Measurements on InN (P63mc) find a volume of 15.39 Å³/atom (diffraction). With r²SCAN, we obtain for wurtzite InN (space group P63mc) a cell volume per atom of 15.6 Å³/atom.